Simulation summary

formula, symmetry, case, lab value, method, remark, theoretical band gap [eV]
Sn6STe5, P-3m1, biaxially strained by -1.5% in the (10-10) plane, -, r²SCAN+SOC, -, 0.00
Pb3SnSe4, R-3m, biaxially strained by -3% in the (0001) plane, -, DFT-PBEsol, -, 0.00
Fr2In2I3Br, Pm, -, -, mTASK, -, 4.17
Na2SrO2, P-3m1, -, -, B3PW91, -, 4.60
I4BrCl, P1, -, -, rVV10, -, 1.18
LaY3Pd4O10, Pm, -, -, PBE0, -, 3.70
PbSiO4, P2/c, -, -, M05, -, 3.41
Ti2Ni, I4/mmm, "(001) biaxial strain, ε∥ = +2.4%, ε⊥ = 0", -, HISS, -, 0.00
ordered Sn0.4Si0.2Ge0.4, R3m, external pressure of 2 GPa, -, HISS, -, 0.00
tetragonal BiOBr, P4/nmm, -, "optical gap = 2.64 eV (powder, indirect, diffuse reflectance Tauc plot)", WC, -, 2.10
cubic BaF2, Fm-3m, "-3% biaxial strain in the (001) plane, other dimensions held", "unstrained BaF2 (Fm-3m): band gap = 10.6 eV (probably a direct gap, at 298 K, by two-photon absorption)", PBE0, -, 9.89
RbMg4Sb3, P4/mmm, -, -, vdW-DF2, -, 0.95
MgCdSn2Sb4, I-4, -, -, PBEsol+D3(BJ), doubtful: the gap is so narrow that the bands may be crossed or inverted, 0.13
ordered Sc0.5Ga0.5N, P4/nmm, -, -, rSCAN, -, 0.83
CdCN2, R-3m, -, -, DFT (LDA), -, 0.00
2H-CdI2, P-3m1, -, "band gap = 3.48 eV (an indirect gap, at 77 K, by optical absorption, on a single crystal)", DFT-HSE06, -, 3.29